Task: estimate the HSE06 hybrid DFT result for NiFeCoO$_4$ (Imma).
Answer: computed max. energy gap near E$_F$ 2.159 eV, computed gap between the highest occupied and lowest unoccupied levels 2.159 eV and maximum site-projected spin moment 3.974 Bohr magnetons

In experiments on undoped CdAg2SiS4 (Pmn21), the band gap is 2.56 eV (powder, diffuse reflectance).
Task: estimate the DD-PBE0 result for chromium substituting for cadmium in wurtz-stannite CdAg$_2$SiS$_4$ (1 out of 4).
Answer: computed max. energy gap near E$_F$ 2.012 eV, computed gap between the highest occupied and lowest unoccupied levels 2.012 eV, net spin magnetization integrated over the cell 4 Bohr magnetons and maximum site-projected spin moment 3.514 Bohr magnetons